## Ni2Mo3O8 [P63mc], +2% biaxial strain in the (0001) plane
hybrid DFT (HSE06) results
remark: doubtful: a label or description may not fit the structure that was computed
maximum site-projected spin moment: 1.725 Bohr magnetons
observed: unstrained Ni2Mo3O8 (hexagonal, polar honeycomb M2Mo3O8 type, P63mc): ordered moment 1.47 μB (single crystal, for Ni, 2 K, single-crystal neutron diffraction)